Calculated properties

Task: estimate the PBE+D3(BJ) result for LaVTe4 (lanthanum vanadium telluride) (space group P2/m).
Answer: volume per atom 30.5 Å^3/atom

Q: What does SevenNet-0 (machine-learned potential) give for AlBNP (space group P3m1)?
A: The bulk modulus is 125 GPa.

Task: estimate the BLYP result for HfTa3NbC5 (hafnium tantalum niobium carbide) (space group I4mm) (+1.5% (100) biaxial strain, out-of-plane dimension fixed).
Answer: density of states N(E) averaged over approximately EF ± 0.2 eV 0.322 states/eV per atom

Q: What does PBE+D3(BJ) give for ordered W0.75Mo0.25Se3 (space group P4) (remark: doubtful: the gap is so narrow that the bands may be inverted)?
A: The harmonic mean of the directional hole effective masses is 0.558 mₑ.

Experimentally, HfGeO4 (I41/a) has a volume of 10.34 Å³/atom (diffraction).
Q: What does r2SCAN meta-GGA give for HfGeO4 (space group Cmmm)?
A: The volume per atom is 10.9 Å^3/atom.

Q: What does DFT-LDA give for Ge3C (space group P3m1) (+4.5% shear strain between [1-100] and [0001])?
A: The density of states N(E) averaged over approximately EF ± 0.2 eV is 0.194 states/eV per atom.

Q: What does PET-OMat-S+D3(BJ) (machine-learned potential) give for ordered Sb2Te0.75Se2.25 (space group Pm) (-1% uniaxial strain parallel to [010])?
A: The energy difference ΔE with respect to the unstrained lattice is 0.398 meV/atom and the σ_uniaxial (tensile > 0) is -0.477 GPa.

Q: What does MACE-MPA-0 (machine-learned potential) give for PbCaFeTaO6 (space group F-43m)?
A: The lowest zone-centre optic mode frequency (negative when imaginary) is -185.3 cm^-1.

Q: What does DFT (PBEsol) give for ordered Zr0.75Hf0.25O2 (space group R-3m) (external pressure of 20 GPa)?
A: The unit-cell edge length a is 3.496 Å, the c-axis lattice parameter is 34.25 Å, the ρ_calc is 7.974 g/cm^3, the average nearest-neighbour interatomic distance is 2.135 Å, the d_min(Zr–first shell) is 2.142 Å and the longest Zr–neighbour distance in the first coordination sphere is 2.149 Å.

Task: estimate the DFT (PBEsol) result for InGaNAs (space group Pm) (+0.5% uniaxial strain parallel to [010]).
Answer: volume per atom 18.6 Å^3/atom

Task: estimate the DFT (PBE) result for Ti4CoNi3Si4 (titanium cobalt nickel silicide) (space group Pm) (-1% equibiaxial strain in (001)).
Answer: longest Si–neighbour distance in the first coordination sphere 2.625 Å and lattice strain Δd/d0 of the (001) planes 0.762 %

Q: What does r2SCAN meta-GGA give for Mg4ZnCdO6 (magnesium zinc cadmium oxide) (space group Pm) (+1% equibiaxial strain in (001))?
A: The electron effective mass m* is 0.31 mₑ.

Task: estimate the DFT (PBEsol) result for K2La2Si3O10 (space group I4/mmm).
Answer: volume per atom 11.4 Å^3/atom

As measured, Ru (P63/mmc) has a C13 of 168.2 GPa (hcp, single crystal, 298 K, adiabatic), a C33 of 624 GPa (hexagonal, single crystal, 298 K), a C44 of 181 GPa (hexagonal, single crystal, 298 K), a Poisson's ratio of 0.25 (hcp), a longitudinal speed of sound of 6530 m/s (hcp, 293 K) and a transverse speed of sound of 3.93 km/s (single crystal, 295 K).
Task: estimate the DFT (PBEsol) result for hexagonal close-packed Ru.
Answer: elastic constant C13 187.8 GPa, elastic constant C33 714.2 GPa, elastic constant C44 207.9 GPa, νH 0.238, longitudinal sound speed in the polycrystalline material 7.116 km/s and transverse wave speed cT in a polycrystalline solid 4.172 km/s

Q: What does MACE-MPA-0+D3(BJ) (machine-learned potential) give for NaAlAsI (space group Fmmm) (+1% equibiaxial strain in (010))?
A: The volume per atom is 26.2 Å^3/atom.

Q: What does r2SCAN meta-GGA give for Mn3IrN (manganese iridium nitride) (space group P-4m2)?
A: The magnetization M is 0.00 Bohr magnetons per atom.

Q: What does DFT (PBEsol) give for NiCo2S4 (nickel cobalt sulfide) (space group Fd-3m) (-0.75% equibiaxial strain in (001))?
A: The ρ_calc is 5.251 g/cm^3, the average nearest-neighbour interatomic distance is 2.152 Å, the d_min(Ni–first shell) is 2.129 Å, the longest Ni–neighbour distance in the first coordination sphere is 2.129 Å and the lattice strain Δd/d0 of the (001) planes is 0.658 %.

Task: estimate the DFT (PBE) result for InGaZnO4 (space group R3m) (+0.75% biaxial strain in the (0001) plane).
Answer: lattice strain Δd/d0 of the (0001) planes -0.709 %

Task: estimate the DFT (PBEsol) result for InAl3NAs3 (space group Cm).
Answer: mean N-site bond distance (CN = 4) 2.014 Å

Q: What does DFT (PBEsol) give for KNbO3 (potassium niobium oxide) (space group Pm)?
A: The calculated band gap is 1.92 eV.

Q: What does DFT-LDA give for AuInSe2 (space group P3m1)?
A: The volume per atom is 26.7 Å^3/atom.

Q: What does DFT (PBE) give for intermetallic FeSn2 (space group Fmmm) (+1% uniaxial strain parallel to [001])?
A: The longest Sn–neighbour distance in the first coordination sphere is 3.474 Å and the mean strain normal to the load axis is -0.192 %.

Q: What does DFT (PBEsol) give for HgAu2N (mercury gold nitride) (space group P4/mmm)?
A: The ρ_calc is 11.50 g/cm^3, the average nearest-neighbour interatomic distance is 2.196 Å and the unit-cell edge length a is 4.177 Å.

Task: estimate the DFT (PBE) result for beta-quartz GeO2 (remark: doubtful).
Answer: harmonic mean of the directional hole effective masses 3.574 mₑ